DFT results

| Compound | Space group | Case | expt. | Functional | Remark | Result |
|---|---|---|---|---|---|---|
| ScPd7Ge2 | - | (100) surface slab, about 8 Å thick (on the ordered crystal's own axes), with Cu for the outermost Pd | - | BEEF-vdW | - | calculated band gap 0.00 eV |
| rhombohedral PtPdAgB | R3m | - | - | PET-OMAD-S (machine-learned potential) | without LO-TO splitting | top optical phonon 505 cm⁻¹ |
| tetragonal MgZn2WN4 | I-42m | gallium replacing magnesium (Ga_Mg), 1 in 5 | - | r2SCAN | - | lattice constant a 4.676 Å; lattice constant c 9.031 Å; mean distance from the doped site to its 4 nearest neighbours 1.970 Å; change in volume per atom -0.259 % |
| monoclinic Ta4W3 | Cm | - | - | r2SCAN | - | density of states within about 0.2 eV of the Fermi level 0.747 states/eV per atom |
| (0001) hexagonal NpBr3 surface | P63/m | 8.7 Å film | - | LDA+U | doubtful: it includes the strain energy of another functional's geometry | surface energy 0.47 J/m² |
| rhombohedral CdSnO3 | R3c | - | - | HSE06 | - | volume 12.3 Å³ per atom |
| NbPt2Se2STe3 | Cm | - | - | HLE17 | - | density of states within about 0.4 eV of the Fermi level 0.615 states/eV per atom |
| monoclinic TcPtO4 | P21/c | - | - | r2SCAN | - | calculated band gap 0.00 eV |
| tetragonal Ba2TbNbO6 | I4/m | - | - | HISS | - | calculated band gap 4.70 eV |
| CuGaSn | R-3m | (11-20) surface, 10.7 Å film | - | r2SCAN | - | surface energy 0.71 J/m² |
| Sc4PdGa3 | Pmm2 | Nb substituting for Sc (next to 7 Ga), 1 in 16 | - | vdW-DF2 | - | density of states within about 0.4 eV of the Fermi level 0.841 states/eV per atom |
| MgCdTe2 | Cm | (010) surface, 6.9 Å film | - | r2SCAN | - | calculated smallest direct gap 2.443 eV |
| CrCoPt2 | I4/mmm | (100) surface, 5.6 Å film | - | optPBE-vdW | not the ground state | work function 5.20 eV |
| trigonal Ba3Hf2MnO9 | P-3m1 | neutral hydrogen in an interstitial position (H_i), 30-atom cell | - | r2SCAN | - | net spin moment of the cell 7 μB; largest spin moment on one atom 3.385 μB |
| HfSb2 | Pnnm | - | - | HSE06 | - | density of states within about 0.4 eV of the Fermi level 0.214 states/eV per atom |
| 1T-NbS2 | P-3m1 | Cu substituting for Nb, 1 in 9 | - | PET-OMAD-S (machine-learned potential) | doubtful: it includes the strain energy of another functional's geometry | substitution energy 3.75 eV |
| Mg2Hg2SeTe3 | Pm | - | - | PBEsol | - | volume 32.2 Å³ per atom |
| Hf4SiN3 | P63/mmc | neutral Hf vacancy (6-fold site), 48-atom cell, from the pure elements | - | LDA | doubtful: it includes the strain energy of another functional's geometry | defect formation energy 3.07 eV |
| monoclinic CdAl4Sb4Se | Cm | - | - | HSE06 | - | mean electron mass 0.15 electron masses |
| Sr3In4Ge2 | C2/m | - | - | PET-OMat-S (machine-learned potential) | - | energy of formation -0.45 eV per atom |
| (100) orthorhombic Hf2AlSi2 surface | Immm | 7.7 Å film | - | HSE06 | - | work function 4.31 eV |
| (100) tetragonal Cs2SnCl4Br2 surface | I4/mmm | 3.8 Å film | - | LDA | - | electron affinity 4.14 eV |
| orthorhombic MgS | Pmmn | neutral missing magnesium atom (v_Mg) (site 2 of 2), 72-atom cell, S-rich | - | PBEsol | - | defect formation energy 3.26 eV |
| wurtzite BeO | - | - | band gap = 10.6 eV (wurtzite) | PBEsol | - | calculated widest gap near the Fermi level 7.469 eV; calculated gap between filled and empty levels 7.469 eV |